- Sb4Se3 in R-3m: rev-vdW-DF2 mean atomic volume 28 Å^3/atom
- Xe in Fm-3m: HSE06+D3 unit-cell parameter a 6.615 Å, D_calc 3.013 g/cm3, mean NN distance 4.678 Å, minimum first-shell coordination distance d_min of Xe 4.678 Å, distance from xenon to the furthest atom in its first coordination sphere 4.678 Å [measured: a = 6.24 Å (fcc); Xe (fcc, Fm-3m): density 3.77 g/cm³]
- PtIr3Al4 in Im-3m: WC average DOS within approximately ±0.2 eV of the Fermi level 0.542 states/eV per atom
- TiCo4Cu in F-43m: PBEsol+SOC net spin moment 0.7 μ_B/atom
- Fe2Co2Pd4As3P in Fmm2, +3.6% shear strain between [010] and [001]: HSEsol calculated band gap 0.0 eV
- chalcopyrite ZnSnAs2 in I-42d, +1.5% biaxial strain in the (001) plane: DFT (PBEsol) mean atomic volume 25 Å^3/atom [measured: unstrained ZnSnAs2 (I-42d): volume 25.04 Å³/atom (diffraction)]
- Cs2NaLi2Br5 in P1, Cm order: DFT (PBEsol) energy difference ΔE with respect to the C2/m ordered configuration 42.66 meV/atom
- Cd4SnSiO8 in P2/m: MACE-MPA-0 (machine-learned potential) G_Hill 45.41 GPa, Young's modulus (Voigt–Reuss–Hill average) 122.8 GPa, ν_H 0.353, longitudinal sound velocity v_l (polycrystalline) 5.347 km/s, S-wave velocity of the polycrystalline material 2.550 km/s, Debye temperature from elastic wave velocities 369.9 K
- Mn4NiAl5 in P4/mmm, +2% biaxial strain in the (100) plane, other dimensions held: r2SCAN meta-GGA average DOS within approximately ±0.2 eV of the Fermi level 0.527 states/eV per atom, spin polarization near the Fermi level -19.43 %, highest spin magnetic moment among all atomic sites 3.005 Bohr magnetons, energy difference ΔE with respect to the unstrained lattice 9.011 meV/atom, average in-plane stress (σ_xx + σ_yy)/2 (tensile > 0) 5.069 GPa
- C2Cl4N3P in Cmcm: HSE06+D3 distance from phosphorus to the furthest atom in its first coordination sphere 1.608 Å
- Na2LaYS4 in P2/m: r2SCAN meta-GGA (remark: doubtful) electron effective mass 0.60 m0
- CoNi5 in P4/mmm: DFT (PBEsol) C13 181.8 GPa, C33 334.0 GPa, C44 156.0 GPa, highest spin magnetic moment among all atomic sites 1.711 Bohr magnetons, ν_H 0.288, longitudinal sound velocity v_l (polycrystalline) 6.429 km/s